Simulation summary

Compound & Symmetry & System & Functional & Remark & Result & experiment \\
\hline
MoNbS2Se2 & P3m1 & - & GFN1-xTB (tight binding) & - & volume 18 Å³ per atom & - \\
palladium nickel silicide (Pd3Ni5Si8) & Cm & +3% axial strain along [001] at fixed cross-section & DFT-PBEsol & - & theoretical band gap 0.0 eV & - \\
B4InP5 & Cm & - & LAK & doubtful: it includes the strain energy of another functional's geometry & energy of formation -0.2 eV per atom & - \\
cubic LaAlO3 & Pm-3m & -1.6% uniaxial strain along [111] & SCAN & - & energy relative to the unstrained cell 3.459 meV/atom; uniaxial stress, positive in tension -6.625 GPa & - \\
Ag3BrS & R3 & - & DFT-PBEsol & - & volume 21 Å³ per atom & - \\
cadmium magnesium vanadium oxide (CdMgV4O8) & F-43m & - & DFT (LDA) & - & density of states within about 0.4 eV of the Fermi level 0.519 states/eV per atom; spin polarisation near the Fermi level 9.53 %; largest spin moment on one atom 0.467 μB & - \\
NaGaS2 & I4/mcm & - & GW (G0W0@PBE) & - & theoretical band gap 4.0 eV & - \\
AsGa5N2P2 & R3m & - & DFT-PBE & - & lattice constant a 3.669 Å; lattice constant c 45.42 Å; density 4.829 g/cm³; mean distance to the nearest neighbour 2.152 Å; shortest distance from Ga to its first shell of neighbours 1.951 Å; longest distance from Ga to its first shell of neighbours 2.466 Å & - \\
BiSbSe2Te & R3m & +2.4% biaxial strain in the (0001) plane, other dimensions held & PBE+D3 & - & theoretical band gap 0.4 eV & unstrained BiSbSe2Te (tetradymite solid solution, R-3m): band gap 0.3 eV (77 K, scanning tunneling spectroscopy) \\
tantalum nitride (TaN) & P6_3/mmc & - & DFT-PBEsol & - & energy of formation -1.5 eV per atom & TaN (phase not stated): formation enthalpy -58.2 kcal/mol (298 K) \\
potassium lanthanum tin oxide (KLaSn2O6) & Amm2 & - & RPBE+D3 & - & theoretical smallest direct gap 1.772 eV & - \\
calcium tin antimonide (Ca2SnSb) & Amm2 & (010)-plane biaxial strain: +1.6% & DFT (LDA) & - & volume 29 Å³ per atom & - \\
CsCl-type RuSi & Pm-3m & - & PET-MAD-S 1.6 (machine-learned potential) & - & shear modulus (Hill average) 128.9 GPa; Young's modulus (Hill average) 325.4 GPa; elastic constant C11 436.4 GPa; elastic constant C12 124.2 GPa; elastic constant C44 113.4 GPa; Poisson's ratio (Hill average) 0.262 & - \\
SrLaCuO4 & I4mm & - & MACE-MPA-0 (machine-learned potential) & - & energy of formation -2.4 eV per atom & - \\
alpha-CsPbI3 & Pm-3m & - & PBEsol+D3 & - & volume 48 Å³ per atom & CsPbI3 (Pnma): volume 44.51 Å³/atom (295 K, diffraction) \\
sodium copper sulfide (NaCuS) & P4/nmm & (001)-plane biaxial strain: +2% & PET-MAD-S 1.6 (machine-learned potential) & - & volume 17 Å³ per atom & - \\